{"formula": "SrCuCrS3", "sg": "P2_1/m", "case": "neutral native Cu interstitial, periodic cell with 24 atoms", "xc": "HSE06", "remark": "doubtful", "calculated widest DOS gap near the Fermi level E_F [eV]": 0.492}
{"formula": "Ba3MnSn2O9", "sg": "P-3m1", "xc": "DD-r2SCANH", "calculated widest DOS gap near the Fermi level E_F [eV]": 2.315, "calculated E_LUMO − E_HOMO [eV]": 2.315, "highest spin moment of any atom [μB]": 2.763}
{"formula": "MnGa2S2Se2", "sg": "C2", "case": "Pb substitutional on Ga (site 1 of 2), 1 out of 10", "xc": "r2SCAN+rVV10", "calculated widest DOS gap near the Fermi level E_F [eV]": 0.967, "calculated E_LUMO − E_HOMO [eV]": 0.560}
{"formula": "InAl3P4", "sg": "P-4m2", "case": "neutral In vacancy, 64-atom cell", "xc": "DD-RSH-CAM", "calculated widest DOS gap near the Fermi level E_F [eV]": 0.885, "net spin magnetic moment per cell [μB]": 1, "highest spin moment of any atom [μB]": 0.097}
{"formula": "Ba2Ag2SeTeF2", "sg": "P4mm", "case": "S substituting for Se, 1 in 4", "xc": "PBEsol", "calculated widest DOS gap near the Fermi level E_F [eV]": 1.318, "calculated E_LUMO − E_HOMO [eV]": 1.318}
{"formula": "Sr2OsH6", "sg": "Fm-3m", "case": "neutral Sr monovacancy, periodic cell with 72 atoms", "xc": "PBEsol", "calculated widest DOS gap near the Fermi level E_F [eV]": 2.367, "calculated E_LUMO − E_HOMO [eV]": 0.000}
{"formula": "MgY2HfO6", "sg": "P2_1/c", "case": "neutral Y monovacancy, periodic cell with 40 atoms", "xc": "HSE06", "calculated widest DOS gap near the Fermi level E_F [eV]": 4.534, "calculated E_LUMO − E_HOMO [eV]": 1.297, "net spin magnetic moment per cell [μB]": 3, "highest spin moment of any atom [μB]": 0.787}
{"formula": "ScBi3Sb2Te9", "sg": "P3m1", "xc": "HSE06+D3(BJ)", "calculated widest DOS gap near the Fermi level E_F [eV]": 0.708, "calculated E_LUMO − E_HOMO [eV]": 0.708}
{"formula": "Mg2ZrO4", "sg": "C2/m", "case": "neutral O monovacancy (next to 2 Mg and 2 Zr), periodic cell with 42 atoms", "xc": "HISS", "calculated widest DOS gap near the Fermi level E_F [eV]": 3.555, "calculated E_LUMO − E_HOMO [eV]": 2.604}
{"formula": "cation-ordered wurtzite Zn3WN4", "case": "Cd substitutional on Zn (site 2 of 2), 1 out of 12", "xc": "r2SCAN0", "calculated widest DOS gap near the Fermi level E_F [eV]": 4.709, "calculated E_LUMO − E_HOMO [eV]": 4.709, "experiment": "undoped Zn3WN4 (Pmn21): band gap 4.0 eV (powder, diffuse reflectance)"}
{"formula": "NaAlSe2", "sg": "C2/m", "case": "neutral Na on the Al site, periodic cell with 48 atoms", "xc": "mBJ", "calculated widest DOS gap near the Fermi level E_F [eV]": 2.330, "calculated E_LUMO − E_HOMO [eV]": 2.330}
{"formula": "GdH2O2Cl", "sg": "P21/m", "case": "neutral Gd vacancy, 24-atom cell", "xc": "r2SCAN", "remark": "doubtful", "calculated widest DOS gap near the Fermi level E_F [eV]": 1.418}